DFT results

Within HSE06, CaLaMnSnO6 (space group P1) is found to have an ion-clamped dielectric constant of 4.40, a n of 2.10, a birefringence Δn of 0.086, a below-gap reflectance of 0.125 and an αel of 15.8 Å³ per formula unit.

Within HSE06, Na3CrCl6 (space group P-31c) is found to have an ion-clamped dielectric constant of 2.67, a n of 1.63, a birefringence Δn of 0.017, a below-gap reflectance of 0.058 and an αel of 20.6 Å³ per formula unit.

Cs2IrOCl5 (space group Cmcm) was studied in r²SCAN+rVV10 and HSE06, where its ion-clamped dielectric constant equals 3.16, its ionic part of the relative permittivity equals 2.86, its n equals 1.78, its birefringence Δn equals 0.047, its below-gap reflectance equals 0.078 and its αel equals 24.6 Å³ per formula unit.

melilite-type Sr2MgSi2O7 was studied in HSE06, where its ion-clamped dielectric constant equals 2.63, its n equals 1.62, its birefringence Δn equals 0.013, its below-gap reflectance equals 0.056 and its αel equals 14.0 Å³ per formula unit.

TiO(SO4) (space group Pnma) was studied in r2SCAN (remark: has imaginary modes), where its ion-clamped dielectric constant equals 3.70, its n equals 1.92, its birefringence Δn equals 0.164, its below-gap reflectance equals 0.100, its αel equals 10.9 Å³ per formula unit and its highest polar LO phonon frequency equals 1283 cm^-1.

SrTiV2O8 (space group C2/m) was studied in HSE06, where its ion-clamped dielectric constant equals 3.91, its n equals 1.98, its birefringence Δn equals 0.142, its below-gap reflectance equals 0.108 and its αel equals 20.2 Å³ per formula unit.

Within HSE06, CIPS (CuInP2S6) (space group Cc) is found to have an ion-clamped dielectric constant of 5.92, a n of 2.43, a birefringence Δn of 0.467, a below-gap reflectance of 0.174 and an αel of 31.2 Å³ per formula unit.

Zn2GeS4 (space group I-42m) was studied in r2SCAN, where its ion-clamped dielectric constant equals 5.45, its ionic part of the relative permittivity equals 2.89, its n equals 2.33, its birefringence Δn equals 0.045, its below-gap reflectance equals 0.160 and its αel equals 21.2 Å³ per formula unit.

Within HSE06, TeSe2 (space group C2) is found to have an ion-clamped dielectric constant of 13.4, a n of 3.66, a birefringence Δn of 0.890, a below-gap reflectance of 0.325 and an αel of 16.6 Å³ per formula unit.

SrCu2O2 (space group I4_1/amd) was studied in r2SCAN, where its ion-clamped dielectric constant equals 5.56, its ionic part of the relative permittivity equals 7.99, its n equals 2.36, its birefringence Δn equals 0.071, its below-gap reflectance equals 0.164 and its αel equals 10.5 Å³ per formula unit.

CsBeAsO4 (space group Pna2_1) was studied in HSE06, where its ion-clamped dielectric constant equals 2.69, its n equals 1.64, its birefringence Δn equals 0.009, its below-gap reflectance equals 0.059 and its αel equals 9.26 Å³ per formula unit.

InSbSe (space group Pm) was studied in HSE06, where its ion-clamped dielectric constant equals 7.60, its n equals 2.76, its birefringence Δn equals 0.411, its below-gap reflectance equals 0.219 and its αel equals 16.4 Å³ per formula unit.

CaFeF5 (space group P2_1/c) was studied in r²SCAN+U and HSE06, where its ion-clamped dielectric constant equals 2.19, its ionic part of the relative permittivity equals 5.19, its n equals 1.48, its birefringence Δn equals 0.012, its below-gap reflectance equals 0.038 and its αel equals 6.76 Å³ per formula unit.

Within HSE06, AgSnGeO5 (space group C2/c) is found to have an ion-clamped dielectric constant of 4.59, a n of 2.14, a birefringence Δn of 0.401, a below-gap reflectance of 0.132 and an αel of 13.1 Å³ per formula unit.

Within r²SCAN and HSE06, CuCr4VSe8 (space group F-43m) is found to have an ion-clamped dielectric constant of 12.4, an ionic part of the relative permittivity of 3.72, a n of 3.52, a birefringence Δn of 0.000, a below-gap reflectance of 0.311 and an αel of 54.9 Å³ per formula unit.

Within r²SCAN and r²SCAN+rVV10, Pb2Ti3O8 (space group C2/m) is found to have an ion-clamped dielectric constant of 5.72, an ionic part of the relative permittivity of 46.7, a n of 2.39, a birefringence Δn of 0.129, a below-gap reflectance of 0.168 and an αel of 25.8 Å³ per formula unit.

CdIn4P4Se (space group R3m) was studied in r²SCAN and r²SCAN+rVV10, where its ion-clamped dielectric constant equals 9.11, its ionic part of the relative permittivity equals 3.04, its n equals 3.02, its birefringence Δn equals 0.001, its below-gap reflectance equals 0.252 and its αel equals 45.3 Å³ per formula unit.

Within HSE06, MgGa2SnN4 (space group I-42m) is found to have an ion-clamped dielectric constant of 5.35, a n of 2.31, a birefringence Δn of 0.037, a below-gap reflectance of 0.157 and an αel of 14.2 Å³ per formula unit.

Pb5Zr2Ti3O15 (space group Pmm2) was studied in r2SCAN, where its ion-clamped dielectric constant equals 5.81, its n equals 2.41, its birefringence Δn equals 0.071, its below-gap reflectance equals 0.171, its αel equals 50.4 Å³ per formula unit and its highest polar LO phonon frequency equals 818 cm^-1. As measured, PbZr0.4Ti0.6O3 (alloy, P4mm) has a refractive index of 2.5 (film, at 800 nm, ellipsometry).

AgZnGaSe3 (space group Cm) was studied in r²SCAN and r²SCAN+rVV10, where its ion-clamped dielectric constant equals 7.48, its ionic part of the relative permittivity equals 2.79, its n equals 2.74, its birefringence Δn equals 0.019, its below-gap reflectance equals 0.216 and its αel equals 23.3 Å³ per formula unit.

BiGaAl2O6 (space group C2/c) was studied in r2SCAN (remark: has imaginary modes), where its ion-clamped dielectric constant equals 3.84, its n equals 1.96, its birefringence Δn equals 0.155, its below-gap reflectance equals 0.105, its αel equals 14.6 Å³ per formula unit and its highest polar LO phonon frequency equals 861 cm^-1.

Within HSE06, BaLaInS4 (space group P2_1/m) is found to have an ion-clamped dielectric constant of 5.12, a n of 2.26, a birefringence Δn of 0.089, a below-gap reflectance of 0.150 and an αel of 26.5 Å³ per formula unit.

Within r2SCAN, Cs3PO4 (space group Pnma) is found to have an ion-clamped dielectric constant of 2.70, an ionic part of the relative permittivity of 5.78, a n of 1.64, a birefringence Δn of 0.011, a below-gap reflectance of 0.059 and an αel of 15.3 Å³ per formula unit.

Within r²SCAN and r²SCAN+rVV10, Pb6LaO7Cl (space group C2/m) is found to have an ion-clamped dielectric constant of 5.36, an ionic part of the relative permittivity of 13.3, a n of 2.31, a birefringence Δn of 0.088, a below-gap reflectance of 0.157 and an αel of 43.4 Å³ per formula unit.